With r²SCAN, we obtain for TaNbMoSi6 [#3] an average volume per atom of 14.1 Å³/atom. With HSEsol, we obtain for MoRu [Pmma] an average volume per atom of 14.0 Å³/atom. With optB88-vdW, we obtain for AgAuSn [#107] an average volume per atom of 21.2 Å³/atom. With N12, we obtain for RbGeH3 [#11] an average volume per atom of 19.0 Å³/atom. Calculations on MgMn3STe3 [#5] with LDA yield an average volume per atom of 24.6 Å³/atom. With MACE-MPA-0 (machine-learned potential), we obtain for BaPtSn2 [R-3m] an average volume per atom of 28.9 Å³/atom. With GGA-PBEsol, we obtain for Al3P2Sb [I-4m2] (+2% uniaxial strain along [001]) an average volume per atom of 23.3 Å³/atom. With MS-PBEl, we obtain for CuAgCdSnS4 [#82] an average volume per atom of 23.3 Å³/atom. With r2SCAN+rVV10, we obtain for Fr2CsK3Br6 [#12] an average volume per atom of 41.4 Å³/atom. Calculations on LaPd4Zn [#65] ((100)-plane biaxial strain: -4.5%) with GGA-PBEsol yield an average volume per atom of 16.9 Å³/atom. With revTPSS, we obtain for Hf3ZnN [#221] an average volume per atom of 16.4 Å³/atom. With GGA-PBEsol, we obtain for delafossite CuAlO2 [#166] (uniaxial strain ε = -2% along [0001]) an average volume per atom of 9.8 Å³/atom. Measurements on unstrained CuAlO2 (R-3m) find a volume of 10.04 Å³/atom (diffraction). Calculations on PtS2 [R-3m] (-1.2% biaxial strain in the (0001) plane) with r2SCAN+D3(BJ) yield an average volume per atom of 19.0 Å³/atom. Measurements on unstrained PtS2 (P-3m1) find a volume of 18.26 Å³/atom (diffraction). Calculations on NbRhCu4 [#216] with r2SCAN-L yield an average volume per atom of 12.9 Å³/atom. With r²SCAN, we obtain for Ta7Pt [#139] (uniaxial strain ε = -1.5% along [100]) an average volume per atom of 17.4 Å³/atom. Calculations on In3SbSe2 [#71] (pressurized to 0.5 GPa) with HSE06 yield an average volume per atom of 25.9 Å³/atom.